DFT results

## Cs3SiF7 [P4/mbm]
r²SCAN results
volume: 19.1 Å³ per atom
measured: volume = 19.35 Å³/atom (diffraction)

## TlAuS2 [P4212]
HSE results
volume: 26.3 Å³ per atom

## cubic K2CdTe [Fm-3m, cubic]
r2SCAN+rVV10 results
volume: 35.2 Å³ per atom

## rhombohedral Sr3LaSbTe2Se [R3m, rhombohedral]
r2SCAN+rVV10 results
volume: 35.0 Å³ per atom

## cubic Ca3BiI3 [I4132, cubic]
r2SCAN+rVV10 results
volume: 36.9 Å³ per atom

## Cd5Sn3Ge2N10 [I-4]
r²SCAN results
volume: 14.5 Å³ per atom

## orthorhombic Ag14AlSn [Amm2, orthorhombic]
r²SCAN results
volume: 17.6 Å³ per atom

## Ba4Sc2Hf2O11 [I4/mmm]
r²SCAN results
volume: 15.3 Å³ per atom

## hexagonal Ag2HfSi3O9 [P63/m, hexagonal]
HSE results
volume: 13.1 Å³ per atom

## Si2AsH4 [R-3]
r2SCANh results
volume: 34.1 Å³ per atom

## rhombohedral Tl2CdO2 [R-3m, rhombohedral]
r²SCAN results
volume: 20.3 Å³ per atom

## KCuSi4O9 [C2/m]
GGA-PBEsol results
volume: 16.2 Å³ per atom

## NaAg3Ge2O6 [P6322]
r²SCAN results
volume: 12.1 Å³ per atom

## orthorhombic chromium diboride [Pbam, orthorhombic]
r²SCAN results
volume: 8.6 Å³ per atom
measured: CrB2 (P6/mmm): volume = 7.82 Å³/atom (diffraction)

## orthorhombic HfCu [Cmcm, orthorhombic]
r²SCAN results
volume: 16.8 Å³ per atom

## orthorhombic Hg3InAs3Se9 [I222, orthorhombic]
r2SCAN+rVV10 results
volume: 30.6 Å³ per atom

## monoclinic LuScAl2O6 [P21/m, monoclinic]
HSE results
volume: 9.6 Å³ per atom

## triclinic Zn7Be15Ga2Te24 [P1, triclinic]
r2SCANh results
volume: 24.8 Å³ per atom

## trigonal trizinc dinitride [P-3m1, trigonal]
r²SCAN results
volume: 12.9 Å³ per atom

## SrSc3O5 [Cmcm]
r²SCAN results
volume: 12.3 Å³ per atom

## tetragonal Zn4TcN5 [I-4, tetragonal]
HSE results
volume: 12.2 Å³ per atom

## rhombohedral LiZnCl3 [R-3, rhombohedral]
HSE results
volume: 19.8 Å³ per atom

## rhombohedral ordered Mg0.75Zn0.25O [R-3m, rhombohedral]
HSE results
volume: 9.4 Å³ per atom

## monoclinic BeSb2 [C2/c, monoclinic]
r2SCAN+rVV10 results
volume: 26.0 Å³ per atom